Computed values

NiAgCu5 (R3m) (+1% biaxial strain in the (0001) plane) was studied in GGA-PBEsol, where its mean atomic volume equals 12.2 Å^3/atom.
Cr₆GaGe (Pm3̄) ((001)-plane biaxial strain: -1.2%) was studied in MACE-MPA-0 (machine-learned potential), where its mean atomic volume equals 11.9 Å^3/atom.
Co₂PdSiO₄ (Fmm2) ((001)-plane biaxial strain: +3%) was studied in mBEEF, where its mean atomic volume equals 12.2 Å^3/atom.
AgZnGaSe₃ (Cm) was studied in HSE, where its mean atomic volume equals 24.5 Å^3/atom.
Within GGA-PBEsol, RbCN5O2 (Cc) is found to have a mean atomic volume of 15.2 Å^3/atom. Experimentally, it has a volume of 14.79 Å³/atom (100 K, diffraction).
Hf₂ZrVN₄ (Pmmm) was studied in MACE-MPA-0 (machine-learned potential), where its mean atomic volume equals 11.2 Å^3/atom.
Zr₃O (P6₃22) ((112̄0)-plane biaxial strain: +3%) was studied in BEEF-vdW, where its mean atomic volume equals 18.6 Å^3/atom. Experiment gives unstrained Zr3O (R-3c) a volume of 17.83 Å³/atom (diffraction).
Within vdW-DF-C09, Cu₃In₂Bi (Amm2) is found to have a mean atomic volume of 19.2 Å^3/atom.
Within HSE, Zr₈Mo (I4/mmm) is found to have a mean atomic volume of 22.3 Å^3/atom.
Within optB88-vdW, KCaBi (P4/nmm) is found to have a mean atomic volume of 40.8 Å^3/atom.
Within HSE06+D3, C₂₈H₂₄N₂O₄S₄ (P1̄) is found to have a mean atomic volume of 10.4 Å^3/atom. Experiment gives it a volume of 10.78 Å³/atom (296 K, diffraction).
Within GGA-PBEsol, PbCd₃S₄ (Pm) ((001)-plane biaxial strain: +0.75%) is found to have a mean atomic volume of 26.7 Å^3/atom.